compound	space group	case	method	remark	result	measured
IrCo5	C2/m	+1.5% uniaxial strain along [100], other dimensions held	LDA (VWN)	-	DOS within ~0.2 eV of E<sub>F</sub> 1.462 states/eV per atom; spin polarization around the Fermi energy -29.27 %; max. atomic spin moment m<sub>s</sub> 1.745 μB	-
Cd<sub>2</sub>AsCl	P3m1	-	PBE+D3(BJ)	-	density ρ 4.772 g cm⁻³; average nearest-neighbor distance 2.624 Å; lattice parameter along the a axis 4.466 Å; c-axis length 6.753 Å; average of the 4 shortest interatomic distances from the Cl site 2.829 Å	-
BAlP<sub>2</sub>	P-4m2	-	PET-OMat-S (machine-learned potential)	-	lowest zone-center optical phonon frequency (negative if imaginary) 201.5 cm^-1	-
indium gallium aluminum oxide (In<sub>2</sub>GaAlO<sub>6</sub>)	R3	+0.8% biaxial strain in the (0001) plane	DFT (PBE)	-	total energy per atom referenced to zero strain 1.519 meV per atom; average in-plane normal stress (+ tensile, − compressive) 2.952 GPa	-
As<sub>2</sub>Se<sub>3</sub>	-	two-dimensional crystal, +2.4% uniaxial strain in its plane, at right angles to a shortest lattice vector	DFT (PBEsol)	-	electron affinity (EA) 4.63 eV	-
rhombohedral BaTiO<sub>3</sub>	R3m	+1.6% biaxial strain in the (10-10) plane	WC	-	total energy per atom referenced to zero strain 4.746 meV per atom; average in-plane normal stress (+ tensile, − compressive) 3.507 GPa	-
Hf<sub>2</sub>TiCN<sub>2</sub>	I4mm	-0.5% biaxial strain in the (001) plane	DFT (PBEsol)	-	lattice parameter along the a axis 3.138 Å; c-axis length 13.35 Å; density ρ 11.24 g cm⁻³; average nearest-neighbor distance 2.172 Å; shortest Hf–neighbor distance in the first coordination shell 2.176 Å; maximum first-shell Hf–neighbour separation r<sub>max</sub> 2.355 Å	-
RbLi4La	P6/mmm, No. 191	uniaxial [0001] strain of -1%	DFT (PBEsol)	doubtful	lowest zone-center optical phonon frequency (negative if imaginary) -41.30 cm^-1	-
cesium palladium fluoride (Cs<sub>2</sub>PdF<sub>6</sub>)	Fm-3m	-	DFT (PBEsol)	-	lowest zone-center optical phonon frequency (negative if imaginary) 60.11 cm^-1	-
K<sub>2</sub>SrH<sub>2</sub>Br<sub>2</sub>	P4/mmm	on the lattice of K2CaH2Br2	HSE03	-	calculated bandgap energy 3.68 eV	-
TaAs	I41md	-	DFT (PBEsol)	-	density ρ 12.44 g cm⁻³; average nearest-neighbor distance 2.597 Å; lattice parameter along the a axis 3.433 Å; c-axis length 11.59 Å; average of the 6 shortest interatomic distances from the Ta site 2.603 Å	a = 3.435, c = 11.641 Å (body-centred tetragonal NbAs type, literature crystal structure determination)
molybdenum oxide (MoO<sub>3</sub>)	-	two-dimensional crystal, -0.75% biaxial strain in its plane	GLLB-SC	-	m<sub>h</sub>* (harmonic average over directions) 1.401 mₑ	-
CoCu intermetallic	Imma	-	WC	-	magnetization M 0.81 μB/atom	-
zirconium tungsten sulfide (ZrWS<sub>4</sub>)	P-6m2	-1% biaxial strain in the (0001) plane	PBE+D3(BJ)	-	ε<sub>⊥</sub> (normal to the (0001) plane) 0.291 %	-
Ca2NbPbO6	P4/mmm	-	DFT (PBEsol)	-	density ρ 5.555 g cm⁻³; average nearest-neighbor distance 2.190 Å; lattice parameter along the a axis 4.133 Å; c-axis length 8.334 Å; average of the 12 shortest interatomic distances from the Ca site 2.933 Å	-
HfV<sub>3</sub>S<sub>4</sub>O<sub>4</sub>	Cmmm	on the lattice of HfW3S4O4	r2SCAN meta-GGA	-	magnetization M 0.27 μB/atom	-